Calculated properties

We ran r²SCAN+D4 on PNH5Cl [Pmn21] and found that its D_calc is 1.42 g/cm^3 and its energy above the convex hull of competing phases is 123 meV/atom.
When lithium metaniobate (LiNbO3) [Cmcm] is calculated with r²SCAN+rVV10, the D_calc is 4.29 g/cm^3, the energy above the convex hull of competing phases is 51 meV/atom and the E_coh is 6.17 eV per atom. As measured, LiNbO3 (trigonal, R3c) has a density of 4.64 g/cm³ (X-ray density).
We ran r²SCAN+U on cerous phosphate (CePO4) [Cmcm] and found that its calculated E_gap is 1.98 eV.
When zinc metaborate (ZnB2O4) [I-4] is calculated with r2SCAN, the E_form is -2.32 eV per atom.
When Ti3Co5B2 [P4/mbm] is calculated with r2SCAN, the E_form is -0.48 eV per atom.
We ran r²SCAN+rVV10 on KNbS3 [Cmcm] and found that its calculated E_gap is 0.51 eV.
When Na2MgGeS4 [Pc] is calculated with r²SCAN+rVV10, the cell volume per atom is 21.7 Å^3/atom.
We ran r2SCAN on CaMg9O10 [Pmmm] and found that its cell volume per atom is 9.8 Å^3/atom.
We ran PBE on HfTiMo [Imma] and found that its E_form is -0.08 eV per atom.
When La2IrI2 [R-3m] is calculated with r²SCAN+rVV10, the magnetization M is 0.00 μB per atom.
We ran r²SCANh on Mg5Al2O8 [R3m] and found that its cell volume per atom is 9.3 Å^3/atom.
We ran PBE on disilver telluride (Ag2Te) [P21/m] and found that its magnetization M is 0.00 μB per atom.
We ran r2SCAN on zircon-type scandium(III) phosphate [I41/amd] and found that its D_calc is 3.69 g/cm^3, its energy above the convex hull of competing phases is -152 meV/atom and its E_coh is 6.29 eV per atom. When ScPO4 (I41/amd) is measured, the density is 3.7 g/cm³ (tetragonal).
We ran HSE06 on Dy2O2IBr [P4mm] (remark: 4f levels left out) and found that its calculated E_gap is 4.51 eV.
When Ba3Tm2S6 [Cmcm] is calculated with HSE06 (remark: 4f levels left out), the calculated E_gap is 2.52 eV.
We ran r²SCAN+rVV10 on Eu2SiN3 [Cmce] and found that its E_form is -1.51 eV per atom.
We ran r²SCAN+D4 on (CNCl)(CCl4) [Cc] and found that its magnetization M is 0.00 μB per atom.
When cesium fluoborate (CsBF4) [I41/amd] is calculated with r²SCAN0, the calculated min. direct gap is 11.51 eV, the D_calc is 3.60 g/cm^3 and the energy above the convex hull of competing phases is -248 meV/atom. As measured, CsBF4 (barite type, Pnma) has a density of 3.305 g/cm³.
We ran r2SCAN on Mg3Au [P63/mmc] and found that its cell volume per atom is 18.9 Å^3/atom. As measured, Mg3Au (P63/mmc) has a volume of 19.72 Å³/atom (diffraction).
When Li7Ca2CuN4 [Imm2] is calculated with r2SCAN, the D_calc is 2.33 g/cm^3, the energy above the convex hull of competing phases is 16 meV/atom and the E_coh is 3.30 eV per atom.
We ran r²SCAN+U on Na3Fe5O8 [P-4] and found that its magnetization M is 0.19 μB per atom.
When K2MgF4 [I4/mmm] is calculated with HSE06, the cell volume per atom is 15.0 Å^3/atom.
When ordered Zr0.5Ti0.5Br2 [Pmn21] is calculated with HSE06, the calculated min. direct gap is 0.87 eV.
We ran r2SCAN on Ca2Pt2Zn [Immm] and found that its modulus of rigidity is 37 GPa and its elastic modulus (E) is 98 GPa.
We ran r2SCAN on CsCdH3 [Pm-3m] and found that its cell volume per atom is 15.9 Å^3/atom.
When KNaTiF6 [P4/nmm] is calculated with PBEsol, the calculated min. direct gap is 4.91 eV.
When Pb3Bi2Te6 [R-3m] is calculated with r²SCAN+rVV10, the D_calc is 7.90 g/cm^3, the energy above the convex hull of competing phases is 4 meV/atom and the E_coh is 3.06 eV per atom.
When ThRuTe [F-43m] is calculated with r2SCAN, the E_form is -0.84 eV per atom.
When CaGeO2(OH)2 [P21/c] is calculated with PBE, the magnetization M is 0.00 μB per atom.
When U3B2C3 [Cmmm] is calculated with r2SCAN, the cell volume per atom is 13.2 Å^3/atom.
When Be6B2O9 [P21] (compare: mixture) is calculated with RPBE, the GGA-RPBE atomic volume is 7.26 Å^3/atom and the ΔE_f (RPBE) is -2.425 eV per atom.
We ran HSE06 on RbNb2MoRe3Te6 [Pm] and found that its calculated E_gap is 0.84 eV.